Computed values

## zinc-blende ScN
WC results
volume per atom: 14.3 A^3/atom
measured: ScN (Fm-3m): volume = 10.94 Å³/atom (diffraction)